We ran PBEsol on Cd2SnGeP3As (space group Pc, no. 7) and found that its energy relative to the P1 order is 42.47 meV/atom. We ran r²SCAN on InB3NP3 (space group Pm, no. 6) (external pressure of 12 GPa) and found that its reflectance at 589 nm is 44.38 %, its refractive index at 193 nm is 2.122 and its extinction coefficient at 193 nm is 2.269. When CO2 (carbon dioxide) (space group R-3c, no. 167) (external pressure of 0.5 GPa) is calculated with LDA, the hole mass (harmonic mean over directions) is 4.685 m_e. We ran PBEsol on Cu2SiSe3 (space group Cc, no. 9) (+1.5% isotropic strain within the (100) plane) and found that its onset of strong absorption (10 per μm) is 1.136 eV, its reflectance at 589 nm is 34.32 %, its refractive index at 589 nm is 3.464, its extinction coefficient at 589 nm is 1.081, its refractive index at 193 nm is 2.061 and its extinction coefficient at 193 nm is 2.045. When Fe4PtPd (space group F-43m) (spins parallel) is calculated with AM05, the volume is 12.3 Å³ per atom. When Au3Al (space group Immm) is calculated with r²SCAN, the lattice constant a is 3.560 Å, the lattice constant c is 8.871 Å, the density is 15.20 g/cm³ and the mean distance to the nearest neighbour is 2.669 Å. We ran r²SCAN on a two-dimensional structure of B2NAs and found that its lattice constant a is 5.005 Å, its lattice constant b is 5.109 Å, its mean distance to the nearest neighbour is 1.594 Å and its height between the outermost atoms is 2.251 Å. We ran r²SCAN on TlIF6 (space group R-3m, no. 166) (lattice fixed to that of CsIF6) and found that its calculated smallest direct gap is 3.993 eV. When AgAuSnO2 (space group C2/c, no. 15) (lattice fixed to that of AgAuPbO2) is calculated with r²SCAN, the shear modulus (Hill average) is 17.12 GPa, the Young's modulus (Hill average) is 45.49 GPa, the Poisson's ratio (Hill average) is 0.329, the longitudinal speed of sound in a polycrystal is 2.818 km/s and the transverse speed of sound in a polycrystal is 1.424 km/s. We ran r²SCAN on Rb2Ag2SnSe4 (space group C222, no. 21) and found that its onset of strong absorption (10 per μm) is 2.888 eV, its reflectance at 589 nm is 19.74 %, its refractive index at 589 nm is 2.559, its extinction coefficient at 589 nm is 0.292, its refractive index at 193 nm is 2.059 and its extinction coefficient at 193 nm is 1.544. We ran PBEsol on PbCd2ZnSe4 (space group P1, no. 1) (ordered, space group Cm, 54% unlike pairs) and found that its energy relative to the Cm order with 46% unlike pairs is -11.43 meV/atom. When TiIr4In3 (space group I4/mmm, no. 139) is calculated with PBEsol, the volume is 16.0 Å³ per atom. We ran revTPSS on Ge3SeTe2 (space group I4/mmm, no. 139) and found that its formation energy is -0.13 eV per atom. When MoZrCN (space group P4mm) is calculated with optB88-vdW, the volume is 11.6 Å³ per atom. We ran PBEsol on Ge2N2O (space group Cmc21) (-0.75% uniaxial strain along [100]) and found that its energy relative to the unstrained cell is 0.460 meV/atom and its uniaxial stress, positive in tension is -1.092 GPa. We ran RPA@r2SCAN on AgHf2N3 (space group P-3m1) (remark: doubtful: it includes the strain energy of another functional's geometry) and found that its formation energy is -1.15 eV per atom. When NiRuCu3 (space group Imm2) (+2.25% shear strain between [010] and [100]) is calculated with r²SCAN, the density of states within about 0.2 eV of the Fermi level is 0.878 states/eV per atom, the energy relative to the unstrained cell is 2.296 meV/atom and the shear stress is 2.783 GPa. When AuNiS2 (space group C2/c, no. 15) is calculated with vdW-DF2, the density of states within about 0.2 eV of the Fermi level is 0.483 states/eV per atom. When GaAlSbAs (space group Pmm2, no. 25) is calculated with MACE-MPA-0 (machine-learned potential), the volume is 26.5 Å³ per atom. We ran HSE06 on Mn3Cr3Ge2 (space group R32) and found that its volume is 11.2 Å³ per atom. Experimentally, MoO3 (orthorhombic alpha-MoO3, Pnma) has a band gap of 3.2 eV. We ran ωB97X on MoO3 (molybdenum trioxide) (space group Cmcm, no. 63) and found that its calculated band gap is 5.96 eV. In the lab, P2O3 (P21/m) shows a volume of 16.60 Å³/atom (diffraction). When P2O3 (phosphorus trioxide) (space group R3m, no. 160) is calculated with r2SCAN+rVV10, the volume is 16.5 Å³ per atom. When ZrSc5AlAs2 (space group Amm2) is calculated with PBEsol, the calculated band gap is 0.00 eV. When Zn2SnTe3 (space group P-3m1, no. 164) is calculated with HSE06, the bulk modulus is 54 GPa.